When Mo (Im-3m) is measured, a = 3.14 Å (bcc, 293 K). When body-centered cubic Mo is calculated with PBE0, the lattice constant a is 3.138 Å.
Experiment gives NiYSb (F-43m) a = 6.312 Å (diffraction). We ran revTPSS on half-Heusler NiYSb and found that its lattice constant a is 6.287 Å.
In experiments on Sn3Hf5 (P63/mcm), a = 8.333, c = 5.694 Å (X-ray powder diffraction). We ran MS2 on Sn3Hf5 (P6_3/mcm, hexagonal) and found that its lattice constant a is 8.346 Å and its lattice constant c is 5.647 Å.
Measurements on FeSe (P4/nmm) find a = 3.773, c = 5.529 Å (PbO type (B10), low-temperature form). When beta-FeSe (P4/nmm, tetragonal) is calculated with HSE06+D3 (remark: D3 may have made this false; it relaxed far from the starting structure), the lattice constant a is 4.124 Å and the lattice constant c is 4.819 Å.